compound, symmetry, functional, remark, result, expt.
gupeiite (Fe3Si), -, HSE06+D3, -, orientation-averaged shear modulus G 90.3 GPa; aggregate Young's modulus 223 GPa; isotropic Poisson's ratio 0.233, "shear modulus = 88 GPa (experimental value quoted from Rausch and Kayser), Young's modulus = 203.07 GPa"
BaTiSi3O9, P-6c2, rVV10, -, calculated minimum direct energy gap 3.14 eV, -
β-FeNaO2, -, r2SCAN+D3, -, average volume per atom 13.3 A^3/atom, volume = 13.60 Å³/atom (diffraction)
tetragonal NaO10Te4Y, P4_2/nbc, MS2, -, average volume per atom 16.9 A^3/atom, "volume = 16.82 Å³/atom (298 K, diffraction)"
tetragonal Ag5CsTe3, P4_2/mnm, r2SCAN meta-GGA, -, average volume per atom 28.0 A^3/atom, volume = 27.51 Å³/atom (diffraction)
monoclinic KP3Si2, C2/c, HSE06 hybrid DFT, -, calculated energy gap 1.68 eV, -
rhombohedral Ni3O6Te, R3, r2SCAN meta-GGA, -, lattice constant a 5.097 Å; c-axis length 13.772 Å, "a = 5.106, c = 13.762 Å (295 K, X-ray powder diffraction)"
beta-Ga2O3, -, revTPSS, -, E_form -1.88 eV atom⁻¹, formation enthalpy = -2.257 eV/atom (298.15 K)
Heusler GaMn2V, Fm-3m, RPBE, -, average volume per atom 12.6 A^3/atom, volume = 14.15 Å³/atom (diffraction)
tetragonal Br5RbSn2, I4/mcm, r2SCAN meta-GGA, -, lattice constant a 8.492 Å; c-axis length 15.022 Å, "a = 8.433, c = 14.735 Å (tetragonal, (NH4)Pb2Br5 type, 295 K, neutron powder diffraction)"
cubic CaZrO3, Pm-3m, DFT-LDA, -, E_form -3.44 eV atom⁻¹, "CaZrO3 (Pnma): formation enthalpy = -1767 kJ/mol (298 K, Kubaschewski's thermochemical tables)"
tetragonal Ge3V5, I4/mcm, r2SCANh, -, lattice constant a 9.662 Å; c-axis length 4.837 Å, "a = 9.566, c = 4.841 Å (polycrystal, powder X-ray diffraction)"
tetragonal EuO4V, I4_1/amd, r2SCAN meta-GGA, -, lattice constant a 7.247 Å; c-axis length 6.360 Å, "a = 7.237, c = 6.367 Å (zircon)"
orthorhombic FeLaO3, Pnma, B3LYP, -, calculated energy gap 3.57 eV, -
bismuthinite (Bi2S3), Pnma, PBE+D3, -, E_form -0.44 eV atom⁻¹, "formation enthalpy = -0.2966 eV/atom (298 K, tabulated standard enthalpy of formation)"
monoclinic KLuO8W2, C2/c, HSEsol, the highest polar mode's, zone-center TO phonon frequency 961 cm⁻¹, -
Rb3Sb2Br9, P-3m1, RPBE, -, average volume per atom 44.0 A^3/atom, volume = 37.89 Å³/atom (diffraction)
B2 LuPd, -, HSE06 hybrid DFT, -, net magnetic moment μ 0.00 μ_B/atom, -
cubic B6Nd, Pm-3m, B3LYP, -, bulk modulus B_0 176 GPa, "bulk modulus = 205 GPa (200 K, from elastic constants)"
t-O2Zr, -, HSE06 hybrid DFT, -, lattice constant a 3.589 Å; c-axis length 5.203 Å, "a = 5.11 Å (tetragonal, face-centred fluorite-type cell)"
ilmenite-type CoO3Ti, -, r2SCAN+D3, with HSE06's ε∞, maximum phonon frequency at Γ with the non-analytical term correction 782 cm⁻¹, -
perovskite CoF3K, -, r2SCAN meta-GGA, -, lattice constant a 4.052 Å, "a = 4.08 Å (perovskite, cubic or pseudocubic cell)"
Li2ZnSnSe4, Pc, optB88-vdW, -, lattice constant a 6.776 Å; lattice constant b 7.105 Å; c-axis length 10.753 Å; interaxial angle β 129.01 degrees, "a = 6.685, b = 7.03 Å (single crystal, 296 K, single-crystal X-ray diffraction, on the paper's own axes)"
cubic Laves phase Co2Hf, -, revPBE+D3, -, spin magnetic moment of Hf 0.10 Bohr magnetons; spin magnetic moment of Co 0.60 Bohr magnetons, -